Task: estimate the r2SCAN+D3(BJ) result for C₂₆H₁₆O₂ (P2/c).
Answer: average nearest-neighbor distance at the 2-coordinate O site 1.374 Å

Q: What does HSE06 give for Ga₃In₄P₃As₄ (R3m) (at a pressure of 3 GPa)?
A: The a is 4.072 Å, the unit-cell edge length c is 70.16 Å, the ρ_calc is 5.246 g cm⁻³, the average nearest-neighbor distance is 2.455 Å, the shortest bond length from As to its first coordination sphere is 2.421 Å and the maximum distance from As to its first-shell neighbors is 2.611 Å.

Q: What does PBEsol give for AuAgCu₄Y₆ (I4/mmm)?
A: The near-Fermi-level density of states (DOS, window half-width ≈ 0.4 eV) is 0.723 states/eV per atom, the VRH shear modulus G is 34.94 GPa, the modulus of elasticity (Hill average) is 91.61 GPa, the elastic stiffness constant C11 is 128.5 GPa, the elastic stiffness constant C12 is 50.48 GPa and the elastic stiffness constant C13 is 61.04 GPa.

Q: What does SOGGA give for GaAlO₃ (C2/c) (-1.6% equibiaxial strain in (001))?
A: The electron effective mass is 0.33 m_0.

Task: estimate the r2SCAN+rVV10 result for GST-124 (R3m) (+2.4% [112̄0] uniaxial strain, lateral dimensions fixed).
Answer: E_strained − E_unstrained 3.820 meV/atom and uniaxial stress (tension positive) 1.619 GPa

Task: estimate the GLLB-SC result for PbGe₂Br₆ (C2/m) (remark: doubtful: the cells may differ in a second way, such as a distortion that only some of them made, so their differences needn't come from the stated change).
Answer: hole effective mass mh* harmonically averaged over directions 5.471 m_0

Q: What does r2SCAN give for Ca₂Sr₂SiGe (Imma) (+3% biaxial (001) strain at constant perpendicular cell length)?
A: The electron effective mass is 0.34 m_0.

Task: estimate the SOGGA result for V₃TiS₂Se₄Te₂ (P3m1).
Answer: magnetic moment 0.18 Bohr magnetons per atom

Task: estimate the rev-vdW-DF2 result for Sn2N2BrI (Pmm2).
Answer: ρ_calc 5.668 g cm⁻³, average nearest-neighbor distance 2.380 Å, a 3.678 Å, b 4.151 Å, unit-cell edge length c 9.063 Å and average nearest-neighbor distance at the 4-coordinate Sn site 2.194 Å

Q: What does LDA give for GeClI (Pnma)?
A: The hole effective mass mh* harmonically averaged over directions is 0.759 m_0.

Q: What does PBEsol give for CoIr₃ (I4/mmm) ([001] axis strained uniaxially by -1%)?
A: The a is 3.759 Å, the unit-cell edge length c is 7.442 Å, the ρ_calc is 20.07 g cm⁻³, the average nearest-neighbor distance is 2.645 Å, the shortest bond length from Co to its first coordination sphere is 2.645 Å and the maximum distance from Co to its first-shell neighbors is 2.658 Å.

Q: What does PET-OMat-S (machine-learned potential) give for Fe₂MoMnAs₄ (Pm)?
A: The min. optical phonon freq. at Γ (imag. as negative) is 114.3 1/cm.

Task: estimate the N12 result for RhAuO₂ (P6₃/mmc).
Answer: elastic stiffness constant C13 148.8 GPa, elastic stiffness constant C33 356.6 GPa, elastic stiffness constant C44 34.73 GPa, VRH Poisson's ratio 0.365, aggregate compressional wave velocity VP 4.816 km/s and isotropic aggregate VS 2.218 km/s

Q: What does r2SCAN give for Pb2CdSnS4 (P4mm) (+1.5% biaxial strain in the (001) plane)?
A: The E_strained − E_unstrained is 4.227 meV/atom and the average in-plane stress (tensile positive) is 1.873 GPa.

Task: estimate the HSE06+D3 result for C₂H₄N₂O₂ (P2₁/c) (at a pressure of 6 GPa).
Answer: electron effective mass 1.03 m_0

Task: estimate the HSE12s result for NiPd₄Co₃ (Pmm2) (+1% [010] uniaxial strain, lateral dimensions fixed).
Answer: near-Fermi-level density of states (DOS, window half-width ≈ 0.2 eV) 0.334 states/eV per atom, spin polarisation in the vicinity of the Fermi level -37.83 % and largest atomic spin magnetic moment 2.666 Bohr magnetons

Q: What does r2SCAN+D3(BJ) give for C₂H₆O₆ (P2₁/c)?
A: The a is 5.801 Å, the b is 3.450 Å, the unit-cell edge length c is 11.57 Å, the ρ_calc is 1.869 g cm⁻³, the average nearest-neighbor distance is 1.123 Å and the ∠(a, c) of the conventional cell is 104.7 °.
As measured, it has a = 6.121, c = 11.89 Å (298 K, powder X-ray diffraction, on the paper's own axes).

Task: estimate the PBEsol result for CoNa₂Se₂ (Ibam) (parallel spins).
Answer: largest atomic spin magnetic moment 2.023 Bohr magnetons

Q: What does rev-vdW-DF2 give for ordered Zr₀.₆Ti₀.₄Se₂ (C2/m)?
A: The E_form is -1.27 eV/atom.

Task: estimate the r2SCAN result for CoFe₄Hf (F4̄3m).
Answer: E_form -0.06 eV/atom

Task: estimate the r2SCAN result for BaPdS2O (Cmcm).
Answer: near-Fermi-level density of states (DOS, window half-width ≈ 0.2 eV) 0.443 states/eV per atom

Task: estimate the PBEsol+DMFT result for Ir₄FeSr₂Ge₃ (P4̄m2) ([110] axis strained uniaxially by +1.5%).
Answer: largest local d moment surviving at long times in the paramagnet 2.490 Bohr magnetons and highest instantaneous on-site magnetic moment of the d electrons 2.727 Bohr magnetons

Q: What does HSE06 give for Ga₄Al₃N₄P₃ (Imm2) ([010] axis strained uniaxially by +4.5%)?
A: The computed VBM–CBM gap is 0.77 eV.

Q: What does HSE06+D3 give for dinitrogen monoxide (Pnma)?
A: The computed VBM–CBM gap is 7.61 eV.